{"formula": "TaMn2", "sg": "P63/mmc", "xc": "r²SCAN", "cell volume per atom [Å³/atom]": 14.2, "measured": "volume = 13.26 Å³/atom (diffraction)"}
{"formula": "Co3Se2Te", "sg": "Pmmn, No. 59", "xc": "r²SCAN", "cell volume per atom [Å³/atom]": 22.2}
{"formula": "bismuth selenochloride", "sg": "Pnma, No. 62", "xc": "GGA-PBE", "cell volume per atom [Å³/atom]": 32.0}
{"formula": "MgFeRh2", "sg": "Fm-3m", "xc": "r²SCAN", "cell volume per atom [Å³/atom]": 13.9}
{"formula": "Fe3Li2O8V", "sg": "Amm2, No. 38", "xc": "HSE", "cell volume per atom [Å³/atom]": 10.6}
{"formula": "BaMgCoIn4", "sg": "P4/mmm", "xc": "r²SCAN", "cell volume per atom [Å³/atom]": 25.8}
{"formula": "Fe6K2O9", "sg": "C2, No. 5", "xc": "r2SCAN+U", "cell volume per atom [Å³/atom]": 15.0}
{"formula": "O6Pa2Sr", "sg": "P63/mmc, No. 194", "xc": "r²SCAN", "cell volume per atom [Å³/atom]": 14.3}
{"formula": "hypochlorous acid", "sg": "I-4, No. 82", "xc": "r2SCAN+D4", "cell volume per atom [Å³/atom]": 21.1}
{"formula": "barium hydroxide", "sg": "I4mm, No. 107", "xc": "r2SCAN+rVV10", "cell volume per atom [Å³/atom]": 13.5, "measured": "Ba(OH)2 (P21/c): volume = 12.48 Å³/atom (250 K, diffraction)"}
{"formula": "NiAs-type CrSe", "sg": "P63/mmc", "xc": "r²SCAN", "cell volume per atom [Å³/atom]": 19.2, "measured": "volume = 17.97 Å³/atom (diffraction)"}
{"formula": "Co8Hf6Ir8Si7", "sg": "Fm-3m, No. 225", "xc": "r²SCAN", "cell volume per atom [Å³/atom]": 13.7}
{"formula": "AsCuNa2", "sg": "Cmcm, No. 63", "xc": "r2SCAN+rVV10", "cell volume per atom [Å³/atom]": 20.4}
{"formula": "Rb2LiBr3", "sg": "Cmcm", "xc": "r2SCAN+rVV10", "cell volume per atom [Å³/atom]": 31.9}
{"formula": "K2AuSb", "sg": "Cmcm", "xc": "r²SCAN", "cell volume per atom [Å³/atom]": 33.9}
{"formula": "lithium cuprate", "sg": "P-1, No. 2", "xc": "r²SCAN", "cell volume per atom [Å³/atom]": 9.3, "measured": "Li2CuO2 (Immm): volume = 9.62 Å³/atom (diffraction)"}